DFT results

crystal; symmetry; case; measured; method; net magnetic moment [μB per atom]
Sr3Fe2O5; Immm; -; -; DFT (r2SCAN); 0.00
Cr2 I2 O1 S1; Pmm2; -; -; r²SCAN+rVV10; 1.00
chromium sulfur bromide; Pmmn; +0.8% [001] uniaxial strain; unstrained CrSBr (orthorhombic layered van der Waals, Pmmn): saturation moment per atom = 0.9167 μB (single crystal, in a saturating field, magnetization); rev-vdW-DF2; 1.00
Fe1 Mn1 Ni1 Pt1; Pmmm; under biaxial strain of +1.5% in the (001) plane, other dimensions fixed; -; DFT (PBE); 1.82